CuAu [#164] / r2SCAN+SOC / average DOS within approximately ±0.2 eV of the Fermi level: 0.302 states/eV per atom / average band velocity magnitude at EF: 10.82 10⁵ m/s
ordered Ga0.75Al0.25P0.25Sb0.75 [#8], (010) plane strained biaxially by -1% / PBEsol / strain-induced change in total energy: 2.031 meV/atom / average in-plane stress (tensile positive): -1.242 GPa
TaIrSn [F-43m] / WC / computed band-gap energy: 0.93 eV [measured: optical gap 2.4 eV (diffuse reflectance)]
ordered Ba0.25Sr0.75ZnO2 [#6] / r2SCAN / V/N: 14.2 Å³/atom
ordered BiSeI0.75Cl0.25 [#8] / r2SCAN+D4 / formation energy per atom: -0.64 eV/atom
ZrPdGeSi [#31] / PBEsol / average DOS within approximately ±0.2 eV of the Fermi level: 0.243 states/eV per atom / Hill-averaged shear modulus GH: 41.11 GPa / modulus of elasticity (Hill average): 111.9 GPa / isotropic Poisson ratio (VRH): 0.361 / aggregate compressional wave velocity VP: 4.954 km/s / transverse wave speed cT in a polycrystalline solid: 2.311 km/s
Hg5S2Te3 [I-4m2] / HISS / computed band-gap energy: 0.17 eV
ordered SnSSe0.5Te0.5 [#156], under uniaxial strain of -0.5% in the [1-100] direction / r2SCAN+D3(BJ) / lowest zone-center optical phonon frequency (negative if imaginary): 22.96 cm^-1
Y6Sb3Te2Se [#12] / LDA+SOC / average DOS within approximately ±0.4 eV of the Fermi level: 0.380 states/eV per atom
ordered In0.625Ga0.375As [#160] / PET-OMAD-S (machine-learned potential) / formation energy per atom: -0.22 eV/atom
Co2PdSn4 [#166] / PBEsol / lowest zone-center optical phonon frequency (negative if imaginary): 93.01 cm^-1
rhombohedral BiFeO3 [R3c], -0.5% uniaxial strain along [0001] / TM / computed band-gap energy: 1.12 eV
zinc-blende gallium antimonide [#216], under an applied pressure of 4 GPa / r2SCAN+D4 / V/N: 26.8 Å³/atom
MoRuIrSi3 [Pmm2] / PBEsol / V/N: 15.6 Å³/atom
YNi2Ge [#194] / PBEsol / electron-phonon resistivity at 300 K: 15.8 uOhm cm
Ag2InBS4 [I-4] / r2SCAN / formation energy per atom: -0.47 eV/atom
MgS2 [#205] / MACE-MPA-0+D3(BJ) (machine-learned potential) / V/N: 18.7 Å³/atom
PoGa2S4 [I4/m] / r2SCAN+rVV10 / computed band-gap energy: 1.93 eV
AsSeBr [#11] / r2SCAN+D3(BJ) / lowest zone-center optical phonon frequency (negative if imaginary): 44.99 cm^-1
ordered AgBS1.5Se0.5 [#5] / PBEsol / formation energy per atom: -0.24 eV/atom
SrIrGe2 [R-3m], +2.25% biaxial strain in the (0001) plane, other dimensions held / HSE06 (remark: without LO-TO splitting) / highest phonon wavenumber at q = 0 (without LO–TO splitting): 179 cm^-1
Ca4Pt2FeNiN2 [#139], (001) plane strained biaxially by +1.6% / PBEsol / average DOS within approximately ±0.2 eV of the Fermi level: 0.379 states/eV per atom / spin polarization around the Fermi energy: -14.50 % / largest atomic spin magnetic moment: 1.259 μB / strain-induced change in total energy: 4.580 meV/atom / average in-plane stress (tensile positive): 2.615 GPa
CaMg7O8 [#156] / GW (G0W0 from HSE06) / computed band-gap energy: 6.16 eV
CdZn4STe4 [Imm2] / LDA / orientationally averaged effective hole mass (harmonic average): 0.169 m₀
ordered BeHg2Te0.5Se2.5 [#8] / r2SCAN / orientationally averaged effective hole mass (harmonic average): 0.169 m₀ / maximum zone-centre vibrational frequency of the computational cell: 480.2 cm^-1 / energy relative to the composition-weighted average of BeHg2Te3 and BeHg2Se3 in their Cmc21 forms: 11.49 meV/atom
Au3VTe4 [#215] / PET-OMAD-S+D3(BJ) (machine-learned potential) / aggregate compressional wave velocity VP: 2.115 km/s / transverse wave speed cT in a polycrystalline solid: 1.119 km/s / θD from elastic constants: 124.0 K
BaSr3Te4 [P4/mmm] / PBE0+SOC / computed direct band gap: 2.733 eV
BaMgSi3 [#119] / OFR2 / V/N: 22.0 Å³/atom
HgCd4SSe4 [Imm2] / r2SCAN (remark: without LO-TO splitting) / highest phonon wavenumber at q = 0 (without LO–TO splitting): 250 cm^-1
HfZrCN [#109] / PBEsol / lowest zone-center optical phonon frequency (negative if imaginary): 158.3 cm^-1 / phonon-induced electrical resistivity parallel to the basal plane at 300 K: 10.43 uOhm cm / c-axis resistivity due to electron-phonon scattering at 300 K: 16.66 uOhm cm / EPC constant λ: 0.392 / electron MFP at 300 K: 10.37 nm
MgMnC2O6 [R-3], -1.5% biaxial strain in the (10-10) plane, other dimensions held / PET-OMat-S (machine-learned potential) / lowest zone-center optical phonon frequency (negative if imaginary): 170.5 cm^-1
SrAu2AgAl2 [#164] / SevenNet-l3i5 (machine-learned potential) / bulk modulus B0: 61 GPa